formula & space group & system & functional & calculated widest DOS gap near the Fermi level EF [eV] & calculated energy separation between the highest filled and lowest empty states [eV] & observed \\
\hline
Cu3TaS3Te & R3m & neutral O interstitial, 32-atom cell & HSEsol & 2.305 & 2.305 & - \\
clinopyroxene magnesium metagermanate & - & Ga_{Mg} (site 1 of 2), substitution level 1/8 & DFT-LDA & 2.284 & 0.000 & undoped MgGeO3 (Pbca): optical gap = 5.68 eV (polycrystal, 295 K, diffuse reflectance) \\
GaAl3As4 & R3m & neutral Ga vacancy (site 2 of 2), 48-atom cell & DFT (r2SCAN) & 0.981 & 0.000 & undoped Ga0.25Al0.75As (alloy, F-43m): band gap = 2.0 eV (300 K, indirect, Schottky barrier photoresponse) \\
TlHfSe2Cl & P21/m & Sb substituting for Se (3-fold site), 1 in 16 & BLYP & 0.699 & 0.000 & - \\